Computed values

PtInGa$_3$ intermetallic [P2$_1$/m] was studied in r2SCAN, where its average Bader charge of Pt equals -1.34 e, its average Bader charge of In equals 0.37 e and its average Bader charge of Ga equals 0.33 e.

Within r2SCAN, LaPd$_2$In$_5$ intermetallic [Immm] is found to have a worst-axis resistivity scaling figure of merit ρ$_0$ × λ of 22.7 ×10⁻¹⁶ Ω m².

Ca$_3$Cu$_2$Sn$_2$P$_4$ (calcium copper tin phosphide) [P$\bar{3}$m1] was studied in r2SCAN+rVV10, where its mean atomic volume equals 22 Å^3/atom.

Within r2SCAN, BaMg(CO$_3$)$_2$ [R$\bar{3}$] is found to have a hole effective mass m$_h$* in the (001) plane of 1.8 m_0 and an effective hole mass along the crystallographic c axis of 41 m_0.

Within r2SCAN, Y$_2$PSe [Pmmn] is found to have an interband part of Im ε(ω) at a photon energy of 3 eV of 4.2 and an interband part of Im ε(ω) at a photon energy of 5 eV of 8.1.

NH$_4$NiWSe$_4$ [P1] was studied in r2SCAN+rVV10, where its m$_e$* (15° from [110]) equals 1.8 m_0, its m$_e$* (6° from [1$\bar{1}$0]) equals 5.0 m_0 and its electron effective mass at 3° from the normal to the ab plane equals 26 m_0.

Cs2UO2Br4 [P21/c] was studied in r2SCAN+rVV10, where its nearest-neighbour U–O distance equals 1.78 angstrom, its nearest-neighbour U–Br distance equals 2.82 angstrom and its nearest-neighbour Cs–O distance equals 3.22 angstrom.

Ba5V3O12Cl [P63/m] was studied in HSE06, where its theoretical bandgap equals 5.6 eV.

HfNbCAs [P-3m1] was studied in r2SCAN, where its elastic shear modulus equals 133 GPa, its Young's modulus equals 326 GPa, its negative ratio of transverse to axial strain equals 0.23, its mass density equals 9.91 g/cm³, its bulk modulus equals 198 GPa and its universal anisotropy equals 0.26.

Sr$_2$Ag$_4$Sb$_3$As [P$\bar{4}$m2] was studied in r2SCAN+rVV10, where its reflectance dip wavelength equals 630 nm and its reflectance at the dip equals 30 %.

Within HSE06, C7H6O3S [P21/c] is found to have a theoretical minimum direct energy gap of 3.40 eV and a theoretical band gap including spin-orbit coupling of 3.40 eV.

SrCu$_2$O$_3$ (strontium copper oxide) [Cmmm] was studied in r2SCAN, where its B/G equals 2.07, its speed of longitudinal sound waves equals 5.69 km/s, its transverse acoustic velocity equals 3.08 km/s, its average speed of sound equals 3.44 km/s, its θ$_D$ equals 433 K and its minimum lattice thermal conductivity equals 1.2 W/(m·K). In the lab, SrCu2O3 (Cmmm) shows a Debye temperature of 400 K (calorimetric, approximate value, low-temperature specific heat).

Within HSE06, KEuGeS4 [P21] is found to have a theoretical bandgap of 0.8 eV. As measured, it has a band gap of 1.71 eV.

The 121Sb Mössbauer spectrum of Ti$_{12}$SnSb$_3$ (titanium tin antimonide) [Pmmm] was studied in r2SCAN, where its average isomer shift relative to InSb equals 2.92 mm/s.

ThOS [P4/nmm] was studied in r2SCAN, where its Th 6d PDOS per atom integrated over occupied states equals 1.7, its DOS-weighted average of E − E$_{VBM}$ over occupied Th 6d states equals -3.93 eV, its Th 5f PDOS per atom integrated over occupied states equals 0.6, its DOS-weighted average of E − E$_{VBM}$ over occupied Th 5f states equals -2.62 eV, its O 2p PDOS per atom integrated over occupied states equals 4.7 and its DOS-weighted average of E − E$_{VBM}$ over occupied O 2p states equals -3.79 eV.

VMo$_2$ intermetallic [Cmcm] was studied in r2SCAN, where its elastic shear modulus equals 101 GPa, its Young's modulus equals 266 GPa, its negative ratio of transverse to axial strain equals 0.32, its mass density equals 9.10 g/cm³, its bulk modulus equals 249 GPa and its universal anisotropy equals 0.53.

Ta2Te [C2/m] was studied in r2SCAN, where its theoretical band gap including spin-orbit coupling equals 0.00 eV.

La$_8$As$_3$Te$_4$S [R$\bar{3}$m] was studied in r2SCAN+rVV10, where its reflectance dip wavelength equals 740 nm and its reflectance at the dip equals 9 %.

Within r2SCAN, Pd3GaAs [Pmc21] is found to have a mean atomic volume of 17 Å^3/atom.

Within r2SCAN+rVV10, orthorhombic SiS$_2$ is found to have an incompressibility of 17 GPa.

Tl$_2$CaTa$_2$O$_7$ (thallium calcium tantalum oxide) [C2/m] was studied in r2SCAN+rVV10, where its O 2p PDOS per atom integrated over occupied states equals 5.0 and its DOS-weighted average of E − E$_{VBM}$ over occupied O 2p states equals -2.92 eV.

Rb$_2$FeSnBr$_6$ (rubidium iron tin bromide) [Immm] was studied in r2SCAN+U+rVV10 shifted to the HSE06 gap, where its index of refraction along a at a wavelength of 589 nm equals 2.22, its index of refraction along b at a wavelength of 589 nm equals 2.21 and its index of refraction for c-polarized light (589 nm) equals 2.19.

MnAu$_6$In intermetallic [C2/m] was studied in r2SCAN, where its magnetization M equals 0.6 μ_B/atom.

Within r2SCAN+U shifted to the HSE06 gap, CrHfF$_6$ (chromium hafnium fluoride) [I4/mmm] is found to have an absorption threshold for vertical transitions at α = 1 μm⁻¹ of 4.09 eV, a theoretical onset energy in excess of the band gap E$_g$ of 0.20 eV, an absorption threshold for vertical transitions at α = 10 μm⁻¹ of 6.81 eV, a direct optical absorption coefficient α at λ = 589 nm of 0.00 per μm and a limiting efficiency of a 0.5-micrometre-thick solar cell based on the direct absorption spectrum of 0.0 %.